Calculated properties

## TiSnS3 (titanium tin sulfide) (P21/m, no. 11)
r²SCAN+rVV10 results
elastic constant (C46): 3.1 GPa

## intermetallic Ca2Au4Zn3Al (P-4m2, no. 115)
r²SCAN results
interband ε2 (3 eV): 5.6
interband ε2 (5 eV): 5.6

## LaCaO2I (P21/m, no. 11)
r²SCAN + SOC results
valence spin splitting: 0.00 meV
valence spin splitting coefficient α: 0.00 eV Å
conduction spin splitting: 0.00 meV
conduction spin splitting coefficient α: 0.00 eV Å

## intermetallic MgAuIn (P-62m, no. 189)
r²SCAN results
resistivity times mean free path along worst axis: 15.4 ×10⁻¹⁶ Ω m²

## intermetallic ScAgZn4 (P6/mmm, no. 191)
r²SCAN results
calculated band gap: 0.00 eV

## Li2ZnFeP2O8 (P21/m, no. 11)
r²SCAN+U results
energy of formation: -2.38 eV per atom

## C6N2Se2S2Cl2 (P21/c, no. 14)
r²SCAN+rVV10 results
bulk over shear modulus: 1.94
longitudinal sound speed: 3.44 km/s
transverse sound speed: 1.90 km/s
mean sound speed: 2.12 km/s
Debye temperature: 249 K
minimum lattice thermal conductivity: 0.63 W/(m K)

## SrCa3Au (P21/m)
r²SCAN results
calculated band gap: 0.00 eV

## Mo15Se19 (molybdenum selenide) (P63/m, no. 176)
r²SCAN results
bulk modulus: 36 GPa

## intermetallic TaCoIrPt (Pmmm, no. 47)
r²SCAN results
energy of formation: -0.57 eV per atom

## Mn2Ni9As (P4/mmm)
r²SCAN results
permittivity at 633 nm (ε1): -4.3
permittivity at 633 nm (ε2): 28

## intermetallic Sc3Pt12Al (P4/mmm, no. 123)
r²SCAN results
volume: 15.5 Å³ per atom

## K5SbO5 (C2, no. 5)
r²SCAN + SOC results
valence spin splitting: 0.00 meV
conduction spin splitting: 0.00 meV

## ThMn4Al8 (I4/mmm)
r²SCAN results
plasma frequency: 2.40 eV
rms Fermi velocity: 2.79 ×10⁵ m/s
resistivity times mean free path: 27.3 ×10⁻¹⁶ Ω m²
lowest plasma frequency: 2.37 eV
highest plasma frequency: 2.45 eV
resistivity times mean free path along best axis: 25.8 ×10⁻¹⁶ Ω m²

## Dy4Ni2InGe4 (dysprosium nickel indium germanide) (C2/m, no. 12)
r²SCAN results
volume: 19.6 Å³ per atom
lab value: volume = 19.69 Å³/atom (293 K, diffraction)

## In5CuS8 thiospinel
r²SCAN + SOC results
valence spin splitting: 12 meV
conduction spin splitting: 0.00 meV

## Th2S5 (Pbcn)
r²SCAN results
shear modulus: 48.7 GPa
Young's modulus: 126 GPa
Poisson ratio: 0.29
density: 6.90 g/cm³
hydrostatic bulk modulus: 101 GPa
universal anisotropy index: 0.22
lab value: density = 6.92 g/cm³ (pycnometry)

## Cs5AsP4Se12 (P42/m, no. 84)
r²SCAN + SOC results
valence spin splitting: 0.00 meV
valence spin splitting coefficient α: 0.00 eV Å
conduction spin splitting: 0.00 meV
conduction spin splitting coefficient α: 0.00 eV Å

## Tl3BSe3 (P21/m, no. 11)
r²SCAN+rVV10 results
mean electron mass: 0.30 electron masses

## Mg2CaSbAs (P3m1, no. 156)
r²SCAN+rVV10 results
shear modulus: 34.4 GPa
Young's modulus: 83.9 GPa
Poisson ratio: 0.22
density: 3.71 g/cm³
hydrostatic bulk modulus: 49.3 GPa
universal anisotropy index: 0.06

## InCrO3 (indium chromium oxide) (R-3, no. 148)
HSE results
sizes of the largest moments within atomic spheres (Cr): 2.49 μB
lab value: InCrO3 (Pnma): ordered moment = 2.5 μB (for Cr, at 1.5 K, by neutron diffraction, on a polycrystal)

## intermetallic MgZrRhIn (F-43m, no. 216)
r²SCAN + SOC results
valence spin splitting: 0.00 meV
valence spin splitting coefficient α: 0.08 eV Å
conduction spin splitting: 0.00 meV
conduction spin splitting coefficient α: 0.06 eV Å

## TlHgIrF6 (thallium mercury iridium fluoride) (P-31c, no. 163)
r²SCAN shifted to the HSE06 gap + SOC results
calculated onset above band gap: 0.21 eV
onset of direct absorption at 10 per μm: 2.22 eV
direct absorption at 589 nm: 0.00 per μm
efficiency of an ideal solar cell 0.5 μm thick by direct absorption: 15.6 %

## Mn2GeCl6 (C2/m, no. 12)
r²SCAN+U+rVV10 results
electron density of states mass: 5.7 m_e
effective density of conduction states at 300 K: 3.4e+20 per cm³
distance to the next conduction band of its spin: 0.00 eV
hole mass: 3.2 m_e
hole density of states mass: 10 m_e
effective density of valence states at 300 K: 8.2e+20 per cm³